Calculated properties

NiTa3W2 (space group #123) by PET-OMat-S (machine-learned potential) -> ΔEf 0.09 eV atom⁻¹
ZnAg2BaSb (space group #44) by r2SCAN+SOC -> ΔEf -0.39 eV atom⁻¹
Hf8MnCo2Ni (space group C222) by DFT (PBE) -> ΔEf -0.25 eV atom⁻¹
Pt2Cr (space group #139) by MS1 (remark: doubtful: it includes the strain energy of another functional's geometry) -> ΔEf -0.43 eV atom⁻¹
Au4Zr (space group #87) by r2SCAN meta-GGA -> ΔEf -0.45 eV atom⁻¹
Li7SbO6 (space group R3) by rVV10 (remark: doubtful: it includes the strain energy of another functional's geometry) -> ΔEf -2.02 eV atom⁻¹
CrVB2 (space group #2) by DFT (PBEsol) -> ΔEf -0.74 eV atom⁻¹
orpiment (arsenious sulfide) (space group #14) by HSE06+D3(BJ) (remark: doubtful: it includes the strain energy of another functional's geometry) -> ΔEf -0.22 eV atom⁻¹; vs measured: formation enthalpy -92 kJ/mol, or -0.19 eV per atom (with the value derived for the crystal, at 298 K, by fluorine combustion calorimetry)